DFT results

ordered CaMgSn₀.₂₅Ge₀.₇₅ (I4mm, tetragonal) | PBEsol | polycrystalline shear wave velocity: 3.099 km/s | Debye temperature ΘD from the average sound velocity: 353.1 K
Ti₄CO (P2/m, monoclinic), on the lattice of Zr4CO | PBEsol | lowest Γ-point phonon frequency excluding acoustic modes (imaginary reported as negative): 107.1 cm-1
HfW (Fd3̄m, cubic) | SCAN+rVV10 | DOS within ~0.2 eV of EF: 0.982 states/eV per atom | mean Fermi speed: 5.939 10⁵ m/s
In₃PAs₂ (P6₃mc, hexagonal) | PBEsol | isotropic shear modulus μ (Hill approximation): 26.95 GPa | aggregate Young's modulus Y (VRH): 70.02 GPa | elastic constant C11: 96.96 GPa | elastic constant C12: 43.98 GPa | elastic constant C13: 31.75 GPa | elastic constant C33: 113.7 GPa
ordered Cs₃AuI₀.₅Br₁.₅ (C2, monoclinic) | PBEsol | isotropic shear modulus μ (Hill approximation): 5.07 GPa | aggregate Young's modulus Y (VRH): 13.18 GPa | largest normal-mode wavenumber at the simulation cell's Brillouin-zone center: 85.83 cm-1 | excess enthalpy over a mechanical mixture of Immm Cs₃AuI₂ and Immm Cs₃AuBr₂: 2.263 meV/atom | ν (Hill average): 0.300 | polycrystalline longitudinal sound velocity: 1.981 km/s
NaF (I4/mmm) | HISS | calculated band-gap energy: 8.4 eV; vs measured: NaF (Fm-3m): optical gap = 10.71 eV
InAl4P5 (I-4m2) | HSE06 (remark: without LO-TO splitting) | ω_max(Γ): 478 cm-1
TiSi₂C₃ (P3m1, trigonal) | PET-OMAD-S (machine-learned potential) (remark: without LO-TO splitting) | ω_max(Γ): 818 cm-1
VMoIrAu (Pmmm, orthorhombic) | PET-OMat-S (machine-learned potential) (remark: without LO-TO splitting) | ω_max(Γ): 205 cm-1
RbK₂LaBr₆ (R3, rhombohedral) | PBEsol | calculated band-gap energy: 4.2 eV
L12 Pt₃Pb | LDA | mean atomic volume: 16 Å³/atom; vs measured: volume = 16.71 Å³/atom (diffraction)
ordered In₀.₂₅Al₀.₇₅As (P4̄3m, cubic), +0.8% uniaxial strain along [001] | PBEsol (remark: without LO-TO splitting) | ω_max(Γ): 361 cm-1
MgHg₂S₃ (Imm2, orthorhombic) | PET-OMat-S (machine-learned potential) | lowest Γ-point phonon frequency excluding acoustic modes (imaginary reported as negative): 28.78 cm-1 | Tr(κL)/3 at 300 K: 1.352 W/(m K) | directionally averaged lattice thermal conductivity at 300 K without isotope scattering: 1.366 W/(m K)
PdCuZn₂ (Pmmn, orthorhombic) | HSE06 | bulk elastic modulus: 126 GPa
Sc₃PS₂ (Immm, orthorhombic) | PBEsol | lowest Γ-point phonon frequency excluding acoustic modes (imaginary reported as negative): 144.3 cm-1
HfAuCuIn (F-43m) | r2SCAN | mean atomic volume: 18 Å³/atom
ordered CdSiP₁.₅Sb₀.₅ (C2, monoclinic), on the lattice of Cd2Si2P3As | GW (G0W0 from HSE06) | calculated band-gap energy: 1.4 eV
ordered GaP₀.₆Sb₀.₄ (Imm2, orthorhombic) | PET-OMAD-S (machine-learned potential) | Debye temperature ΘD from the average sound velocity: 311.8 K
Hg3Mg3ZnSe7 (R3) | r2SCAN | hole effective mass (harmonic mean over directions): 0.322 m_e | largest normal-mode wavenumber at the simulation cell's Brillouin-zone center: 285.2 cm-1 | excess enthalpy over a mechanical mixture of R3 Hg₃Zn₄Se₇ and R3 Hg₃Mg₄Se₇: 1.893 meV/atom
Ni₆InSn (P6̄m2, hexagonal) | HSE06 | DOS within ~0.2 eV of EF: 0.379 states/eV per atom
Bi₃SbSe₂Te₄ (R3m, rhombohedral) | r²SCAN+D3(BJ) | ΔEf: -0.3 eV atom⁻¹
ordered ZnSnAs₀.₅Sb₁.₅ (C2, monoclinic) | SevenNet-l3i5 (machine-learned potential) | bulk elastic modulus: 44 GPa
Ti₂SnO₆ (Ima2, orthorhombic) | r2SCAN | ΔEf: -2.6 eV atom⁻¹
Sr₂MgIn₃ (Cm, monoclinic) | MACE-MPA-0 (machine-learned potential) | mean atomic volume: 30 Å³/atom
SrCo₂Pb₂ (I4/mmm, tetragonal) | r²SCAN-L | DOS within ~0.2 eV of EF: 0.636 states/eV per atom
ordered K₀.₅Na₁.₅Te (P4̄m2, tetragonal) | DSH | calculated minimum direct band gap: 3.597 eV
TaNiAs (P-62m) | r2SCAN | ΔEf: -0.4 eV atom⁻¹
Rb3KBr4F4 (Amm2) | r2SCAN | mean clamped-ion dielectric constant: 2.681 | mean long-wavelength refractive index: 1.637
ScNiF₆ (R3̄, rhombohedral) | r²SCAN+rVV10 | magnetization M: 0.4 μB per atom
AlZrSiN (P63mc), on the lattice of AlTiSiN | PBEsol | bulk resistivity at room temperature: 43 micro-ohm cm
Ta2Pd3Ag (P4mm) | LDA | ΔEf: -0.3 eV atom⁻¹
ilmenite-type LiNbO₃, +1% biaxial strain in the (0001) plane, other dimensions held | r2SCAN | average distance from each atom to its closest neighbor: 1.946 Å | smallest first-neighbour distance of lithium: 2.173 Å | maximum distance from Li to its first-shell neighbors: 2.266 Å